- rhombohedral MoNb (R-3m, no. 166): WC volume 16.8 Å³/atom
- tetragonal PdSe (P42/mmc, no. 131): r²SCAN volume 21.9 Å³/atom; vs experiment: PdSe (P42/mbc): volume 19.50 Å³/atom (153 K, diffraction)
- orthorhombic NbYO4 (Cmmm, no. 65): SevenNet-l3i5 (machine-learned potential) bulk modulus 165 GPa
- IrPt2Ni5Si8 (Pm), +2.4% biaxial strain in the (001) plane, other dimensions held: DFT-LDA density of states within about 0.4 eV of the Fermi level 0.282 states/eV per atom
- Ge2N2O (Cmc21), -1% biaxial strain in the (010) plane: GGA-PBE hole mass (harmonic mean over directions) 1.492 m_e, energy relative to the unstrained cell 2.208 meV/atom, mean in-plane stress, positive in tension -2.148 GPa
- cubic TiHfLaNaO6 (F-43m, no. 216): r²SCAN energy of formation -3.43 eV/atom
- rhombohedral ScInO3 (R32, no. 155): GGA-PBE (remark: doubtful) hole mass (harmonic mean over directions) 1.473 m_e
- monoclinic ordered SnGe0.5Si1.5N4 (Pm, no. 6), -1% biaxial strain parallel to (010): GGA-PBE calculated smallest direct gap 1.950 eV
- tetragonal Cu2TaZr (P4mm, no. 99), (001) plane strained biaxially by +3%, remaining dimensions unchanged: GGA-PBEsol calculated band gap 0.00 eV
- orthorhombic MoZrHf2O8 (Amm2, no. 38): r2SCANh net moment 0.17 μB/atom
- tetragonal Pb3S2Te (I4/mmm, no. 139), uniaxial [001] strain of -0.5%: DFT-LDA energy relative to the unstrained cell 0.337 meV/atom, uniaxial stress, positive in tension -0.760 GPa
- orthorhombic ordered GaP0.75As0.25 (Amm2, no. 38): GGA-PBEsol volume 20.7 Å³/atom
- trigonal Zn6S5Se (P3m1, no. 156), -2% biaxial strain parallel to (0001): GGA-PBE calculated smallest direct gap 1.638 eV
- hexagonal ordered Na0.5Li0.5S (P63/mmc, no. 194): HSEsol calculated band gap 2.37 eV
- ZrCl4 (P2/c), +3.6% shear strain between [001] and [010]: DFT-LDA calculated band gap 3.23 eV
- hexagonal CdCsBr3, uniaxial [0001] strain of -0.5%: PET-OMAD-S (machine-learned potential) volume 33.6 Å³/atom; vs experiment: unstrained CdCsBr3 (P63mc): volume 34.87 Å³/atom (293 K, diffraction)